{"formula": "ordered Ga0.5Al0.5Cl2", "sg": "P21/c", "xc": "SevenNet-l3i5 (machine-learned potential)", "volume [Å³/atom]": 34.3}
{"formula": "Mg5Zr4", "sg": "I4/mmm", "xc": "DFT-HSE06", "volume [Å³/atom]": 22.8}
{"formula": "ScPd4Au", "sg": "Cmmm", "xc": "PET-OMAD-S (machine-learned potential)", "volume [Å³/atom]": 15.5}
{"formula": "Y6PbGeC2", "sg": "Fm-3m", "xc": "DFT-PBEsol", "volume [Å³/atom]": 22.3}
{"formula": "Y3ScAl2N6", "sg": "C2/m", "xc": "DFT-HSE06", "volume [Å³/atom]": 12.2}
{"formula": "La2Co2Pb3GeSi2", "sg": "C2", "xc": "DFT-HSE06", "volume [Å³/atom]": 21.4}
{"formula": "wurtzite HgTe", "sg": "P63mc", "xc": "MACE-MPA-0+D3(BJ) (machine-learned potential)", "volume [Å³/atom]": 35.3, "lab value": "HgTe (F-43m): volume = 33.70 Å³/atom (diffraction)"}
{"formula": "Zr2Ti2VN5", "sg": "I4mm", "xc": "PET-OMat-S (machine-learned potential)", "volume [Å³/atom]": 10.7}
{"formula": "ordered Ga0.2Al0.8N", "sg": "I4/m", "xc": "MS0", "volume [Å³/atom]": 8.4}
{"formula": "ZnPbSi", "sg": "F-43m", "xc": "TM", "volume [Å³/atom]": 22.6}
{"formula": "Ta4C2N", "sg": "R-3m", "xc": "MACE-MPA-0 (machine-learned potential)", "volume [Å³/atom]": 12.2}
{"formula": "Rh2Ge", "sg": "Pnma", "xc": "PET-OMat-S (machine-learned potential)", "volume [Å³/atom]": 14.3, "lab value": "volume = 13.73 Å³/atom (diffraction)"}
{"formula": "LiLa2TaO6", "sg": "R-3", "xc": "MACE-MPA-0 (machine-learned potential)", "volume [Å³/atom]": 13.0}
{"formula": "Bi3SbSe8", "sg": "P1", "xc": "PET-MAD-S 1.6+D3(BJ) (machine-learned potential)", "volume [Å³/atom]": 29.0}
{"formula": "ordered In0.8Ga0.2As", "sg": "Cm", "xc": "DFT-PBEsol", "volume [Å³/atom]": 27.0}
{"formula": "AlInGa2PSb3", "sg": "Pm", "xc": "DFT-r2SCAN", "volume [Å³/atom]": 28.2}
{"formula": "Ti3Ta3GeSi2", "sg": "P-62m", "xc": "vdW-DF2", "volume [Å³/atom]": 16.9}
{"formula": "Ba4La4Sb3As", "sg": "Amm2", "xc": "r²SCAN+SOC", "volume [Å³/atom]": 37.5}
{"formula": "MgCdSSe", "sg": "P4/mmm", "xc": "PET-MAD-S 1.6 (machine-learned potential)", "volume [Å³/atom]": 20.6}
{"formula": "Hf2ZrTi3Sn3", "sg": "Amm2", "xc": "DFT-r2SCAN", "volume [Å³/atom]": 20.6}
{"formula": "monoclinic wolframite-type CuWO4", "sg": "P2/c", "xc": "DFT-HSE06", "remark": "not the ground state", "volume [Å³/atom]": 11.0, "lab value": "CuWO4 (P-1): volume = 11.10 Å³/atom (diffraction)"}
{"formula": "Ga2Al", "sg": "P4/mmm", "xc": "r²SCAN+D3(BJ)", "volume [Å³/atom]": 17.4}
{"formula": "Ce2Fe2O3S2", "sg": "I4/mmm", "xc": "DFT-r2SCAN", "remark": "doubtful", "volume [Å³/atom]": 15.3}
{"formula": "Cd2HgZnS4", "sg": "I-42m", "xc": "DFT-HSE06", "volume [Å³/atom]": 24.1}
{"formula": "MgC2", "sg": "P42/mnm", "xc": "DFT-r2SCAN", "volume [Å³/atom]": 12.7}
{"formula": "HfLiAu3Hg", "sg": "Cm", "xc": "HISS", "volume [Å³/atom]": 18.1}
{"formula": "NiAg2Cu4", "sg": "I4mm", "xc": "r²SCAN+rVV10", "volume [Å³/atom]": 12.8}
{"formula": "Zr6C3O2", "sg": "C2/m", "xc": "MACE-MPA-0 (machine-learned potential)", "volume [Å³/atom]": 13.9}
{"formula": "B4Si4Ge4As3P", "sg": "P2", "xc": "DFT-PBEsol", "volume [Å³/atom]": 16.7}
{"formula": "Y2Ni3TlGe4", "sg": "P-4m2", "xc": "HSE12", "volume [Å³/atom]": 17.2}
{"formula": "AgAlSe2", "sg": "P3m1", "xc": "SevenNet-0 (machine-learned potential)", "volume [Å³/atom]": 21.9, "lab value": "AgAlSe2 (I-42d): volume = 23.83 Å³/atom (diffraction)"}
{"formula": "BaScAs", "sg": "P4/nmm", "xc": "DFT-r2SCAN", "volume [Å³/atom]": 33.9}